orthorhombic AlGaPSb (space group Pmm2); DFT (LDA); volume per atom: 23.7 Å³/atom
rhombohedral NbTaAg2O6 (space group R3), (0001) plane strained biaxially by +1.5%; DFT-PBE; volume per atom: 12.8 Å³/atom
L10 PtCo (space group P4/mmm), in the ferromagnetic phase; DFT-PBE; volume per atom: 13.5 Å³/atom [expt.: PtCo (P4/mmm): volume = 13.34 Å³/atom (diffraction)]
trigonal VWS3Se (space group P3m1), uniaxial strain ∥ [11-20]: +3%; PBE+D3(BJ); volume per atom: 18.0 Å³/atom
hexagonal CrTa2N3 (space group P-6); PET-OMat-S (machine-learned potential); volume per atom: 10.7 Å³/atom
tetragonal Sn3C2Ge (space group I-4m2); PET-OMat-S (machine-learned potential); volume per atom: 20.4 Å³/atom
VW3 (space group Cmmm); DFT-PBEsol; volume per atom: 15.1 Å³/atom
CuPt-ordered Ga2AsSb, uniaxial strain ∥ [0001]: +1.5%; DFT-PBEsol; volume per atom: 26.0 Å³/atom
monoclinic Ni3IrGe2Si2 (space group Pm); DFT-PBE; volume per atom: 13.7 Å³/atom
monoclinic GeSi2N4 (space group Pm); PET-OMAD-S+D3(BJ) (machine-learned potential); volume per atom: 10.9 Å³/atom
Ca3Zr3In2C2 (space group P-4m2); DFT-r2SCAN; volume per atom: 21.5 Å³/atom
rhombohedral Mo3Al (space group R-3m); DFT-PBEsol; volume per atom: 15.1 Å³/atom
orthorhombic Au2CsCl3 (space group Cmcm); DFT-r2SCAN; volume per atom: 30.4 Å³/atom
trigonal Ni9Pt2Mn (space group P-3m1); DFT-PBEsol; volume per atom: 11.4 Å³/atom
orthorhombic WSnO5 (space group Pmc2_1), uniaxial strain ∥ [001]: +1%; r2SCAN+SOC; volume per atom: 15.9 Å³/atom
trigonal NbTaVC3 (space group P3m1); MACE-MPA-0 (machine-learned potential); volume per atom: 10.6 Å³/atom
8H-SiC (space group P6_3mc), (10-10) plane strained biaxially by +1.5%; DFT-PBEsol; volume per atom: 10.6 Å³/atom [expt.: unstrained SiC (8-layer polytype, P63mc): volume = 10.34 Å³/atom (diffraction)]
CsAg2In2As3 (space group P-4m2), +1.5% biaxial strain in the (001) plane; DFT-PBEsol; volume per atom: 26.4 Å³/atom
hexagonal GeTe (space group P6_3mc); DFT (LDA); volume per atom: 32.1 Å³/atom [expt.: GeTe (Fm-3m): volume = 27.16 Å³/atom (diffraction)]
rhombohedral V2Ti2HfN5 (space group R-3m), uniaxial strain ∥ [0001]: +1.6%; PET-OMat-S (machine-learned potential); volume per atom: 9.8 Å³/atom
monoclinic Al2Ga5InAs8 (space group Cm); PET-OMat-S+D3(BJ) (machine-learned potential); volume per atom: 23.6 Å³/atom
tetragonal AgNaSe (space group P4/nmm), (001) plane strained biaxially by +1.5%; DFT (LDA); volume per atom: 20.5 Å³/atom
2H-CuGaO2 (space group P63/mmc), +1% biaxial strain in the (0001) plane; DFT-PBEsol; volume per atom: 11.1 Å³/atom [expt.: unstrained CuGaO2 (R-3m): volume = 11.32 Å³/atom (diffraction)]
orthorhombic VTi2TaO8 (space group Pmmm); PET-OMat-S (machine-learned potential); volume per atom: 11.1 Å³/atom